## SrCa2F6 (space group I4/mmm)
PBE results
lattice constant a: 3.973 Å
lattice constant c: 16.95 Å
density: 3.497 g/cm³
mean distance to the nearest neighbour: 2.420 Å
shortest distance from F to its first shell of neighbours: 2.409 Å
longest distance from F to its first shell of neighbours: 3.011 Å

## Ga7AlP2As6 (space group R3), +2.4% biaxial strain in the (0001) plane
PBEsol results
lattice constant a: 9.933 Å
lattice constant c: 11.73 Å
density: 5.101 g/cm³
mean distance to the nearest neighbour: 2.413 Å
shortest distance from As to its first shell of neighbours: 2.437 Å
longest distance from As to its first shell of neighbours: 2.549 Å

## TaWS4, sheet, +3% uniaxial strain along a shortest lattice vector
PBE results
lattice constant a: 3.371 Å
lattice constant b: 5.635 Å
mean distance to the nearest neighbour: 2.439 Å
height between the outermost atoms: 3.110 Å
shortest distance from W to its first shell of neighbours: 2.419 Å
longest distance from W to its first shell of neighbours: 2.453 Å

## honeycomb Na2IrO3, -1.5% biaxial strain in the (001) plane
PBE results
lattice constant a: 5.457 Å
lattice constant b: 9.427 Å
lattice constant c: 5.688 Å
density: 6.872 g/cm³
mean distance to the nearest neighbour: 2.134 Å
shortest distance from Na to its first shell of neighbours: 2.280 Å
expt.: Na2IrO3 (C2/m): a = 5.43, b = 9.4, c = 5.61 Å (single crystal, single-crystal XRD, on the paper's own axes)

## Li7Er2V3 (space group P2/m)
PBE results
lattice constant a: 5.657 Å
lattice constant b: 4.476 Å
lattice constant c: 9.385 Å
β of the conventional cell: 90.50 °

## AgCuCr2Se4 (space group Cm), +2% biaxial strain in the (001) plane
LDA results
lattice constant a: 13.38 Å
lattice constant b: 3.721 Å
lattice constant c: 6.223 Å
density: 6.446 g/cm³
mean distance to the nearest neighbour: 2.433 Å
shortest distance from Se to its first shell of neighbours: 2.380 Å

## ThBi2 (space group P4/nmm), at 4 GPa
r2SCAN results
lattice constant a: 4.477 Å
lattice constant c: 9.152 Å
density: 11.77 g/cm³
mean distance to the nearest neighbour: 3.227 Å
shortest distance from Th to its first shell of neighbours: 3.257 Å
longest distance from Th to its first shell of neighbours: 3.394 Å
expt.: ThBi2 (C38 (Cu2Sb type), P4/nmm) at ambient pressure: a = 4.495, c = 9.308 Å

## SnSb2Te4 (space group I-4m2), -1% uniaxial strain along [001]
PBEsol results
lattice constant a: 6.118 Å
lattice constant c: 12.07 Å
density: 6.414 g/cm³
mean distance to the nearest neighbour: 3.026 Å
shortest distance from Te to its first shell of neighbours: 2.994 Å
longest distance from Te to its first shell of neighbours: 3.059 Å
expt.: unstrained SnSb2Te4 (trigonal, R-3m): density 6.493 g/cm³ (calculated from lattice parameters)

## Tb11Ni4In9 (space group Cmmm)
PBE results
lattice constant a: 14.51 Å
lattice constant b: 21.77 Å
lattice constant c: 3.652 Å
expt.: a = 14.401, b = 21.632, c = 3.629 Å (300 K, neutron powder diffraction, on the paper's own axes)

## Rh3Cu3Al2 (space group R-3m), at 2 GPa
PBE results
lattice constant a: 4.243 Å
lattice constant c: 20.71 Å
density: 8.537 g/cm³
mean distance to the nearest neighbour: 2.529 Å
shortest distance from Rh to its first shell of neighbours: 2.461 Å
longest distance from Rh to its first shell of neighbours: 3.151 Å

## ordered Cd0.5Zn0.5SnO2 (space group P4mm)
rev-vdW-DF2 results
lattice constant a: 4.007 Å
lattice constant c: 8.513 Å
density: 5.822 g/cm³
mean distance to the nearest neighbour: 2.174 Å

## Zr4CP4 (space group I4/mmm), +0.75% biaxial strain in the (001) plane
PBEsol results
lattice constant a: 4.620 Å
lattice constant c: 19.99 Å
density: 3.898 g/cm³
mean distance to the nearest neighbour: 2.445 Å
shortest distance from Zr to its first shell of neighbours: 2.310 Å
longest distance from Zr to its first shell of neighbours: 2.527 Å